Mn2B in #140, biaxially strained by -1% in the (100) plane | DFT (r2SCAN) | volume 8 Å³ per atom; vs measured: unstrained Mn2B (I4/mcm): volume 9.29 Å³/atom (diffraction)
CaAs2 in P21/m | HISS | volume 23 Å³ per atom
CuAu3 in #221, biaxially strained by +1% in the (110) plane | PET-MAD-S 1.6 (machine-learned potential) | volume 16 Å³ per atom; vs measured: unstrained CuAu3 (Pm-3m): volume 15.76 Å³/atom (diffraction)
wolframite-type TaGaO4 in #13, uniaxial [100] strain of -1% | DFT-PBEsol | volume 11 Å³ per atom
CrNb2Ti in #123 | DFT-PBEsol | volume 16 Å³ per atom
Hf2O in #164 | PET-OMAD-S (machine-learned potential) | volume 15 Å³ per atom
K4PdPtH4 in Cmmm | mBEEF | volume 22 Å³ per atom
Zn5CdS4Se2 in #156 | PBEsol+D3(BJ) | volume 20 Å³ per atom
rock-salt MgO, uniaxial [110] strain of +1.6% | DFT-PBEsol | volume 9 Å³ per atom; vs measured: unstrained MgO (Fm-3m): volume 9.34 Å³/atom (diffraction)
CuAuCa4 in #97, biaxially strained by +2% in the (001) plane | DFT-PBEsol | volume 28 Å³ per atom
ordered Si0.5Ge0.5 in #69, external pressure of 2 GPa | hybrid DFT (HSE06) | volume 22 Å³ per atom
Mo2GaC in R3m | HISS | volume 13 Å³ per atom